Experimentally, Nb3Rh (Pm-3n) has a volume of 16.73 Å³/atom (diffraction). HSE06 gives cubic Nb₃Rh (Fm3̄m, No. 225) a volume of 16 Å³ per atom.
r2SCAN predicts that monoclinic IrAl (Pm, No. 6) has a volume of 14 Å³ per atom.
PBEsol predicts that monoclinic AgZn₂AlSeS₃ (Cm, No. 8) has a volume of 21 Å³ per atom.
optB88-vdW predicts that tetragonal Mg₅Se₂Te₃ (I4̄m2, No. 119) (-0.8% uniaxial strain along [001]) has a volume of 31 Å³ per atom.
Experiment gives unstrained HfSiO4 (I41/amd) a volume of 10.73 Å³/atom (diffraction). PBEsol predicts that tetragonal hafnium silicate (I4₁/amd, No. 141) (-1% biaxial strain in the (110) plane) has a volume of 11 Å³ per atom.
HSE06 predicts that tetragonal Cs₂SnCl₅I (I4mm, No. 107) has a volume of 36 Å³ per atom.
Measurements on unstrained LiO (P63/mmc) find a volume of 8.47 Å³/atom (diffraction). HSE06 gives tetragonal lithium peroxide (P4₂/mnm, No. 136) (+1.6% uniaxial strain along [100]) a volume of 10 Å³ per atom.
HSE06 predicts that monoclinic La₆N₄TeS (C2/m, No. 12) has a volume of 22 Å³ per atom.
r²SCAN+SOC gives monoclinic TaNbAsSb (Pc, No. 7) a volume of 19 Å³ per atom.
r2SCAN predicts that rhombohedral TiCoGe₂Si₂ (R3m, No. 160) has a volume of 15 Å³ per atom.
r2SCAN predicts that rhombohedral Ga₂Al₃PSb₄ (R3m, No. 160) has a volume of 27 Å³ per atom.
PBEsol+D3 predicts that InGa3As2Sb2 (Amm2) (at 4 GPa) has a volume of 26 Å³ per atom.